Simulation summary

Q: What does WC give for TaWMo2 in Fm-3m, No. 225 (remark: doubtful)?
A: The average vF is 7.321 10⁵ m/s.

Q: What does DFT (PBEsol) give for NbSiC2 in P3m1, No. 156?
A: The average vF is 3.023 10⁵ m/s, the arithmetic mean of the Voigt and Reuss shear moduli is 87.33 GPa, the Hill-averaged Young's modulus is 228.6 GPa, the stiffness matrix element C11 is 349.0 GPa, the stiffness matrix element C12 is 127.0 GPa and the stiffness matrix element C13 is 118.9 GPa.

Task: estimate the PET-OMat-S (machine-learned potential) result for beta1-Cu3Al in Fm-3m, No. 225 (+0.8% biaxial strain in the (001) plane).
Answer: minimum optical phonon frequency ω_min at the Γ point (imaginary modes negative) 153.1 cm⁻¹

Q: What does DFT (PBEsol) give for hafnium silicon selenide (HfSiSe) in P4/nmm, No. 129?
A: The compression modulus is 123 GPa.

Task: estimate the r2SCAN meta-GGA result for B2 ScAg in Pm-3m (at 10 GPa).
Answer: mean atomic volume 18.2 Å³ per atom
As measured, ScAg (Pm-3m) at ambient pressure has a volume of 19.86 Å³/atom (diffraction).

Task: estimate the DFT (PBEsol) result for AlB2-type yttrium diboride.
Answer: basal-plane ρe-ph at 300 K 12.15 μΩ cm, 300 K lattice-scattering resistivity along c 14.91 μΩ cm, EPC constant λ 0.380 and mean free path of electrons at 300 K 10.03 nm
Measurements on it find a resistivity of 39 μΩ cm (AlB2 type, single crystal, in the basal plane) and a resistivity of 39 μΩ cm (298 K).

Q: What does DFT (PBE) give for scheelite-type NaO4Re?
A: The mean atomic volume is 15.0 Å³ per atom.

Task: estimate the DFT (PBEsol) result for NiAs-type vanadium phosphide.
Answer: calculated band gap Eg 0.00 eV

Task: estimate the PET-OMAD-S (machine-learned potential) result for K4H3Cl in Pm-3m, No. 221.
Answer: vt (polycrystal) 2.580 km s⁻¹ and Debye temperature (elastic) 288.9 K

Task: estimate the DFT (PBE) result for VMoC in P3m1, No. 156.
Answer: calculated band gap Eg 0.00 eV
Experimentally, VMoC (hexagonal) has a band gap of 0 eV (a metal, no gap).

Task: estimate the SCAN result for ZnO in F-43m.
Answer: calculated band gap Eg 1.06 eV
In the lab, it shows a band gap of 3.27 eV (zinc blende).

Task: estimate the PET-MAD-S 1.6 (machine-learned potential) result for Sr2NBr in R-3m.
Answer: mean atomic volume 24.6 Å³ per atom
Measurements on it find a volume of 24.37 Å³/atom (diffraction).

Q: What does DFT (PBEsol) give for palladium silicide (Pd2Si) in Fm-3m, No. 225?
A: The calculated band gap Eg is 0.00 eV.
Experimentally, Pd2Si (P-62m) has a band gap of 0 eV (a metal, no gap).

Task: estimate the DFT (PBEsol) result for antiperovskite potassium auride oxide (-1.5% biaxial strain in the (001) plane).
Answer: arithmetic mean of the Voigt and Reuss shear moduli 13.34 GPa, Hill-averaged Young's modulus 33.70 GPa, strain energy per atom 2.234 meV atom⁻¹, direction-averaged in-plane stress σip (positive for tension) -0.848 GPa and Poisson's ratio (Voigt–Reuss–Hill average) 0.263

Q: What does CHGNet 0.3.0 (machine-learned potential) give for K2NaScF6 in Fm-3m, No. 225 (on the lattice of K2NaAlF6)?
A: The compression modulus is 80 GPa.

Q: What does DFT (PBEsol) give for Nb2TiC3 in P-3m1?
A: The ρ(300 K) is 18.2 μΩ cm.

Q: What does DFT (PBEsol) give for scheelite-type BaWO4 in I41/a?
A: The arithmetic mean of the Voigt and Reuss shear moduli is 25.27 GPa, the Hill-averaged Young's modulus is 66.89 GPa, the stiffness matrix element C11 is 98.35 GPa, the stiffness matrix element C12 is 59.51 GPa and the stiffness matrix element C13 is 43.93 GPa.

Task: estimate the MEAM (force field) result for Cu3Au-type PtCu3 (+2.4% uniaxial strain along [001]).
Answer: strain energy per atom 1.821 meV atom⁻¹ and axial stress under uniaxial loading (tensile positive) 1.976 GPa

Task: estimate the DFT (PBEsol) result for ordered Mg0.5Zn0.5S in P-4m2, No. 115.
Answer: calculated band gap Eg 2.55 eV

Task: estimate the DFT (PBEsol) result for TaZrC2 in I4_1/amd, No. 141.
Answer: basal-plane ρe-ph at 300 K 17.09 μΩ cm, 300 K lattice-scattering resistivity along c 19.96 μΩ cm, EPC constant λ 0.544 and mean free path of electrons at 300 K 6.229 nm

Task: estimate the DFT (PBEsol) result for B1 lithium chloride.
Answer: mean atomic volume 16.2 Å³ per atom
Experimentally, it has a volume of 17.00 Å³/atom (diffraction).

Task: estimate the DFT (PBEsol) result for B2 ScRu in Pm-3m, No. 221.
Answer: lattice parameter a 3.167 angstrom, ρ_calc 7.635 g/cc, mean distance to the closest neighbouring atom 2.743 angstrom, minimum first-shell coordination distance d_min of Sc 2.743 angstrom and distance from Sc to its farthest first-shell neighbor 2.743 angstrom
Measurements on it find a = 3.203 Å (experimental lattice constant quoted from earlier work) and a density of 7.4 g/cm³ (B2).

Q: What does DFT (PBE) give for zincblende zinc sulfide in F-43m, No. 216?
A: The mean atomic volume is 20.2 Å³ per atom.
As measured, ZnS (F-43m) has a volume of 19.78 Å³/atom (diffraction).

Task: estimate the DFT (PBE) result for ordered Mg0.5Zn0.5Se in R3m, No. 160.
Answer: hole conductivity effective mass (directional harmonic mean) 0.321 mₑ

Q: What does PET-MAD-S 1.6 (machine-learned potential) give for hcp rhenium in P6_3/mmc, No. 194 (at 2.5 GPa)?
A: The mean atomic volume is 14.6 Å³ per atom.
Experiment gives Re (P63/mmc) at ambient pressure a volume of 14.71 Å³/atom (diffraction).

Q: What does GFN1-xTB (tight binding) give for SiC in P-6m2 (-1% biaxial strain in the (0001) plane) (remark: doubtful: it relaxed to a cell whose proportions differ from the given one's by over 8%)?
A: The mean atomic volume is 15.7 Å³ per atom.
When unstrained SiC (24-layer polytype, R3m) is measured, the volume is 10.37 Å³/atom (diffraction).

Task: estimate the DFT (PBEsol) result for CoOs3Al4 in Im-3m, No. 229.
Answer: ρ_calc 11.75 g/cc, mean distance to the closest neighbouring atom 2.568 angstrom, lattice parameter a 5.930 angstrom, average bond length from Os to its 8 closest atoms 2.568 angstrom and average bond length from Co to its 8 closest atoms 2.568 angstrom

Q: What does r2SCAN meta-GGA give for PbMg2N2 in P-3m1, No. 164?
A: The minimum optical phonon frequency ω_min at the Γ point (imaginary modes negative) is 54.36 cm⁻¹.

Task: estimate the rev-vdW-DF2 result for hexagonal graphite (carbon) (+1.5% shear strain between [1-100] and [11-20]).
Answer: strain energy per atom 2.310 meV atom⁻¹ and shear stress component 6.053 GPa

Q: What does PET-MAD-S 1.6 (machine-learned potential) give for InPd2Sb in P-6m2, No. 187?
A: The mean atomic volume is 20.3 Å³ per atom.

Q: What does DFT (PBEsol) give for ordered Sc0.25In0.25Al0.5N in R3m, No. 160?
A: The hole conductivity effective mass (directional harmonic mean) is 0.697 mₑ.

Q: What does revTPSS give for pyrite-type ruthenium disulfide in Pa-3, No. 205?
A: The calculated band gap Eg is 0.56 eV.
Experimentally, it has a band gap of 1.38 eV.